{"formula": "Rh2Be2Zn", "sg": "I4/mmm", "xc": "r²SCAN", "magnetic moment per atom [μB/atom]": 0.00}
{"formula": "Li2HgSiSe4", "sg": "Pmn2_1", "xc": "r2SCAN+rVV10", "magnetic moment per atom [μB/atom]": 0.00}
{"formula": "PrIrCl", "sg": "R-3m", "xc": "r2SCAN+rVV10", "remark": "4f moments left out", "magnetic moment per atom [μB/atom]": 0.00}
{"formula": "Y4Sb2O", "sg": "I4/mmm", "xc": "r²SCAN", "magnetic moment per atom [μB/atom]": 0.00}
{"formula": "Pt6AlSn intermetallic", "sg": "P4/mmm", "xc": "r²SCAN", "magnetic moment per atom [μB/atom]": 0.00}
{"formula": "Zr2NbC3", "sg": "P-3m1", "xc": "r²SCAN", "magnetic moment per atom [μB/atom]": 0.00}
{"formula": "Sr2Au3Hg intermetallic", "sg": "Cm", "xc": "r2SCAN+rVV10", "magnetic moment per atom [μB/atom]": 0.00}
{"formula": "Sr2LaGa11O20 (strontium lanthanum gallium oxide)", "sg": "Cm", "xc": "r2SCAN+rVV10", "magnetic moment per atom [μB/atom]": 0.00}
{"formula": "dhcp La", "sg": "P63/mmc", "xc": "r²SCAN", "magnetic moment per atom [μB/atom]": 0.00}
{"formula": "Sc7PI12", "sg": "R-3", "xc": "r2SCAN+rVV10", "magnetic moment per atom [μB/atom]": 0.00}
{"formula": "ordered Mo3Ge0.5Si0.5", "sg": "Pm-3", "xc": "r²SCAN", "magnetic moment per atom [μB/atom]": 0.00}
{"formula": "Cs4IrO4", "sg": "C2/m", "xc": "r2SCAN+rVV10", "remark": "the magnetic order is undecided", "magnetic moment per atom [μB/atom]": 0.00}
{"formula": "BaAl2O4", "sg": "P212121", "xc": "r²SCAN", "magnetic moment per atom [μB/atom]": 0.00}
{"formula": "BiSb24As7S48", "sg": "Cm", "xc": "r2SCAN+D4", "magnetic moment per atom [μB/atom]": 0.00}
{"formula": "ordered RuSe0.5S1.5", "sg": "P2_1", "xc": "r²SCAN", "magnetic moment per atom [μB/atom]": 0.00}
{"formula": "inverse Heusler Fe2CoSi", "sg": "F-43m", "xc": "GGA-PBEsol", "magnetic moment per atom [μB/atom]": 1.22, "experimental value": "saturation moment per atom 1.22 μB (polycrystal, 5 K, SQUID magnetometry at 5 T)"}
{"formula": "Y6MoO12", "sg": "R-3", "xc": "r2SCAN+rVV10", "magnetic moment per atom [μB/atom]": 0.00}
{"formula": "ZrCuSiAs-type LaMnAsO", "xc": "r²SCAN", "magnetic moment per atom [μB/atom]": 0.00}
{"formula": "CdI2-type ZrTe2", "xc": "rVV10", "magnetic moment per atom [μB/atom]": 0.00}
{"formula": "Sc3Mo2Ge3", "sg": "P63/mcm", "xc": "r²SCAN", "magnetic moment per atom [μB/atom]": 0.00}
{"formula": "Y2Ni12As7 (yttrium nickel arsenide)", "sg": "P-6", "xc": "r2SCAN+rVV10", "magnetic moment per atom [μB/atom]": 0.00}
{"formula": "V2SnC MAX phase", "sg": "P6_3/mmc", "xc": "r²SCAN", "remark": "the magnetic order is undecided", "magnetic moment per atom [μB/atom]": 0.00}
{"formula": "Rb6Si10O23", "sg": "Amm2", "xc": "r2SCAN+rVV10", "magnetic moment per atom [μB/atom]": 0.00}
{"formula": "FeGa", "sg": "P6/mmm", "xc": "r²SCAN", "magnetic moment per atom [μB/atom]": 0.00}